Computed values

PET-OMAD-S (machine-learned potential) gives B2 YMg a volume of 26.5 Å3/atom. When it is measured, the volume is 27.65 Å³/atom (diffraction).
DFT-PBEsol gives antiperovskite K3OI (at p = 6 GPa) a volume of 24.3 Å3/atom. When K3OI (Pm-3m) at ambient pressure is measured, the volume is 29.49 Å³/atom (diffraction).